Computed values

Task: estimate the SevenNet-l3i5 (machine-learned potential) result for VAl [P4/mmm] (on the lattice of TiAl) (remark: without LO-TO splitting).
Answer: ω_max(Γ) 240 cm^-1

Q: What does LDA give for NiSi2 [Fm-3m, cubic] (+1.5% biaxial strain in the (001) plane) (remark: without LO-TO splitting)?
A: The ω_max(Γ) is 359 cm^-1.

Task: estimate the Stillinger-Weber (force field) result for Hg3S2Se [Cm, monoclinic] (remark: without LO-TO splitting).
Answer: ω_max(Γ) 343 cm^-1

Task: estimate the PET-OMat-S (machine-learned potential) result for chalcopyrite AgGaS2 (+2% biaxial strain in the (001) plane) (remark: without LO-TO splitting).
Answer: ω_max(Γ) 332 cm^-1
When unstrained AgGaS2 (I-42d) is measured, the highest zone-centre phonon is 368 cm⁻¹ (a transverse E mode).

Q: What does PET-OMAD-S (machine-learned potential) give for Sn4ZnTe5 [I4/mmm, tetragonal] (remark: without LO-TO splitting)?
A: The ω_max(Γ) is 134 cm^-1.

Task: estimate the GGA-PBE result for Sr2NCl [R-3m, rhombohedral] (-3% biaxial strain in the (0001) plane) (remark: without LO-TO splitting).
Answer: ω_max(Γ) 405 cm^-1

Q: What does rigid-ion Morse (force field) give for t-ZrO2 (+4.5% shear strain between [001] and [100]) (remark: doubtful: this method may have relaxed the cell to another structure than the given one; without LO-TO splitting)?
A: The ω_max(Γ) is 915 cm^-1.
Experiment gives unstrained ZrO2 (tetragonal, P42/nmc) a highest zone-centre phonon of 648 cm⁻¹ (powder, Raman spectroscopy).

Q: What does GGA-PBE give for R8 Si (remark: without LO-TO splitting)?
A: The ω_max(Γ) is 470 cm^-1.
In experiments on Si (diamond, Fd-3m), the highest zone-centre phonon is 15.56 THz (Raman spectroscopy).

Q: What does r²SCAN give for ordered Sn0.5Ge0.5 [P63/mmc, hexagonal] (remark: without LO-TO splitting)?
A: The ω_max(Γ) is 138 cm^-1.

Task: estimate the MACE-MPA-0 (machine-learned potential) result for ScGaAl2O6 [R3] (remark: without LO-TO splitting).
Answer: ω_max(Γ) 684 cm^-1

Task: estimate the PET-OMat-S (machine-learned potential) result for ordered Sn0.1Si0.4Ge0.5 [Cm, monoclinic] (remark: without LO-TO splitting).
Answer: ω_max(Γ) 452 cm^-1

Q: What does GGA-PBEsol give for Cu2AsBr [P3m1] (remark: without LO-TO splitting)?
A: The ω_max(Γ) is 287 cm^-1.

Q: What does PET-OMat-S (machine-learned potential) give for GeSi7 [Amm2] (remark: without LO-TO splitting)?
A: The ω_max(Γ) is 496 cm^-1.

Q: What does GGA-PBE give for MgSnO3 [R3c] (-3% uniaxial strain along [0001], other dimensions held) (remark: doubtful; without LO-TO splitting)?
A: The ω_max(Γ) is 638 cm^-1.

Q: What does LDA give for α-SnO [P4/nmm] (remark: without LO-TO splitting)?
A: The ω_max(Γ) is 472 cm^-1.

Q: What does LDA give for BiTeF [P63mc] (remark: without LO-TO splitting)?
A: The ω_max(Γ) is 212 cm^-1.

Q: What does PET-OMat-S (machine-learned potential) give for PdNiAl4 [P4/mmm, tetragonal] (remark: without LO-TO splitting)?
A: The ω_max(Γ) is 351 cm^-1.

Task: estimate the GFN1-xTB (tight binding) result for InN (+3% biaxial strain in the (0001) plane) (remark: without LO-TO splitting).
Answer: ω_max(Γ) 413 cm^-1
As measured, InN (F-43m) has a highest zone-centre phonon of 457 cm⁻¹ (film, Raman scattering).

Q: What does MACE-MPA-0 (machine-learned potential) give for InCu2GaO4 [P-3m1] (remark: without LO-TO splitting)?
A: The ω_max(Γ) is 658 cm^-1.

Task: estimate the GGA-PBEsol result for ZrSnO4 [Cmmm, orthorhombic] (-3% biaxial strain in the (010) plane) (remark: without LO-TO splitting).
Answer: ω_max(Γ) 820 cm^-1

Q: What does PET-OMAD-S+D3(BJ) (machine-learned potential) give for HfZrSe4 [P-3m1] (remark: without LO-TO splitting)?
A: The ω_max(Γ) is 271 cm^-1.

Q: What does MACE-MPA-0 (machine-learned potential) give for Mg14InSb [P-6m2, hexagonal] (remark: without LO-TO splitting)?
A: The ω_max(Γ) is 218 cm^-1.

Task: estimate the LDA result for InLiO [P4/mmm] (remark: without LO-TO splitting).
Answer: ω_max(Γ) 376 cm^-1

Task: estimate the PET-MAD-S 1.6 (machine-learned potential) result for ordered Ga0.5Al0.5P [P3m1, trigonal] (+1.6% uniaxial strain along [0001]) (remark: without LO-TO splitting).
Answer: ω_max(Γ) 430 cm^-1